| crystal | space group | case | method | result | measured |
|---|---|---|---|---|---|
| MnAuSb | F-43m | - | PBE | highest magnetic moment on any atom 4.14 Bohr magnetons; spontaneous magnetization 0.00 T; magnitude of the spin polarisation P at the Fermi energy 0.0 %; E(lowest non-FM order) − E(FM) -57 meV per magnetic atom | ordered moment 4.2 μB (for Mn) |
| Li<sub>2</sub>MnBr<sub>4</sub> | #141 | - | r2SCAN+U+rVV10 | formation enthalpy -1.52 eV/atom | - |
| KAsF<sub>4</sub> | #4 | - | r2SCAN | V/N 16.7 Å³/atom | - |
| K<sub>2</sub>BeCl<sub>4</sub> | #227 | - | r2SCAN+rVV10 | formation enthalpy -1.99 eV/atom | K2BeCl4 (phase not stated): formation enthalpy -2.0828 eV/atom (298 K) |
| LuCo<sub>4</sub>B<sub>4</sub> | #137 | no spin | r2SCAN | bulk elastic modulus 251 GPa | - |
| ordered Cs<sub>1.5</sub>Li<sub>1.5</sub>Sb<sub>0.5</sub>As<sub>0.5</sub> | #160 | - | r2SCAN | calculated energy gap 1.54 eV | - |
| MnGeP2 | I-42d | - | PBE | ρ<sub>calc</sub> 3.87 g/cm^3; E<sub>compound</sub> − E<sub>competing</sub> phases 275 meV atom⁻¹; energy of cohesion 3.74 eV/atom | - |
| CaCoIr | Imma | - | r2SCAN | formation enthalpy -0.27 eV/atom | - |
| VAs<sub>2</sub> | #71 | - | r2SCAN+rVV10 | bulk elastic modulus 129 GPa | - |
| Li3Cr2O5 | P1 | - | HSE06 | bandgap calculated with the HSE06 hybrid functional 1.87 eV | - |
| Fe3NiAs4 | P21/m | - | r2SCAN | highest magnetic moment on any atom 2.17 Bohr magnetons; spontaneous magnetization 0.00 T; magnitude of the spin polarisation P at the Fermi energy 0.0 %; E(lowest non-FM order) − E(FM) -130 meV per magnetic atom | - |
| Mn<sub>2</sub>O<sub>3</sub> | #148 | - | PBE | formation enthalpy -1.63 eV/atom | Mn2O3 (cubic, Ia-3): formation enthalpy -959 kJ/mol |